| Crystal | Symmetry | Method | Average volume per atom [Å³ per atom] | experimental value |
|---|---|---|---|---|
| PaTl2RbTe4 | P2/m, monoclinic | r2SCAN+rVV10 | 38 | - |
| ZnPdHf | Cmcm, orthorhombic | r²SCAN | 17 | - |
| Ru2CoHfB | P4/mmm, tetragonal | r²SCAN | 13 | - |
| Al2PtLa | Cmcm, orthorhombic | r²SCAN | 21 | - |
| GaRhRuGe | F-43m, cubic | r²SCAN | 14 | - |
| WBa3N4 | Pbca, orthorhombic | r²SCAN | 22 | - |
| Cu2LaSi2 | I4/mmm, tetragonal | r²SCAN | 17 | - |
| Ni2YbF8 | C2, monoclinic | r2SCAN+U | 12 | - |
| CsBaSiO4H | P2_1, monoclinic | r²SCAN | 18 | - |
| SrVMnP2 | I-4m2 | r²SCAN | 19 | - |
| Mg14HfZn | Amm2 | r²SCAN | 22 | - |
| Ga3Au3Ca | P2_1/m, monoclinic | r²SCAN | 19 | - |
| PdNb2Ti | P4mm, tetragonal | r²SCAN | 17 | - |
| MgSrPH | R-3m, rhombohedral | r²SCAN | 21 | - |
| MoO5P | Fdd2, orthorhombic | r2SCAN+U | 13 | MoO5P (Cc): volume 12.23 Å³/atom (300 K, diffraction) |
| La5SrSe6 | C2/m, monoclinic | r2SCAN+rVV10 | 28 | - |
| CsC6HO4Cl2·2H2O | P2_1/c, monoclinic | r2SCAN+rVV10 | 12 | volume 13.11 Å³/atom (293 K, diffraction) |
| GaMg5Ca6 | Immm, orthorhombic | r²SCAN | 30 | - |
| Fe6ZrYB4 | Pmmm, orthorhombic | r²SCAN | 11 | - |
| RhCr2 | Fd-3m, cubic | r²SCAN | 12 | - |
| C14H14CdN6O3S2 | C2/c | r2SCAN+rVV10 | 11 | - |
| Sn3MnNa3Se8 | R-3m, rhombohedral | r2SCAN+rVV10 | 25 | - |
| Sc6Ni2As | Immm | r²SCAN | 20 | - |
| Mg3Pd6Al | P21/m | r²SCAN | 15 | - |